Simulation summary

## PbCd₂SeTe₂ [Cm], +1.5% uniaxial strain along [010], other dimensions held
r2SCAN results
strain energy: 1.266 meV/atom
applied uniaxial stress (σ > 0 for tension): 0.737 GPa

## TaCuCo4 [F-43m]
r2SCAN+rVV10 results
volume per atom: 11.9 Å³/atom

## BTeF [P3m1]
DD-PBE0 results
calculated bandgap: 2.80 eV

## Hf6TeSe3 [Amm2], +1% biaxial strain in the (001) plane
rVV10 results
remark: without LO-TO splitting
top zone-centre optical mode: 188 cm-1

## LaYS₂ [R-3m]
HSE06 results
volume per atom: 22.9 Å³/atom

## TaV3CN [Imm2], on the lattice of TaMo3CN
HSE06 results
average DOS within approximately ±0.2 eV of the Fermi level: 0.680 states/eV per atom

## Ca2PCl [R-3m]
PBEsol results
electron effective mass: 0.45 m_e

## CdP₂ [I4₁22]
HSE06 results
calculated minimum vertical band gap: 2.187 eV
lab value: CdP2 (P43212): band gap = 2.02 eV (single crystal, 293 K)

## Sn₅GeSi₃C [Cm]
LDA results
average DOS within approximately ±0.2 eV of the Fermi level: 0.066 states/eV per atom

## Mg6IrRh2Cu3 [C2/m], at 6 GPa
r2SCAN results
volume per atom: 14.1 Å³/atom

## 1T-SiTe2 [P-3m1]
HSEsol+SOC results
remark: doubtful
average DOS within approximately ±0.2 eV of the Fermi level: 0.282 states/eV per atom
average vF: 5.560 10⁵ m/s

## Cs₂SN₂ [R-3m]
HSE06 results
E_f: -0.60 eV per atom

## Li2NaAuO [P4/mmm]
SCAN0 results
remark: doubtful: the k-points may have missed a band edge, or a crossing of bands
calculated bandgap: 2.93 eV

## Cu₂In₃ [P-3m1], on the lattice of Pd2In3
PBEsol results
average DOS within approximately ±0.2 eV of the Fermi level: 0.406 states/eV per atom
direction-averaged Drude plasma frequency: 7.556 eV
intraband plasma frequency ωp (E ∥ ab): 7.544 eV
Drude ħω_p (c-axis component): 7.580 eV
⟨ρλ⟩ (orientational average): 9.744 10⁻¹⁶ Ω m²
basal-plane ρλ: 9.917 10⁻¹⁶ Ω m²

## InGa₂Al₂As₅ [I-4m2], +3% uniaxial strain along [110], other dimensions held
GFN1-xTB (tight binding) results
remark: without LO-TO splitting
top zone-centre optical mode: 323 cm-1

## Mn2CdSi [P4/mmm]
optPBE-vdW results
softest optical mode frequency at q = 0 (negative if unstable): 98.30 cm-1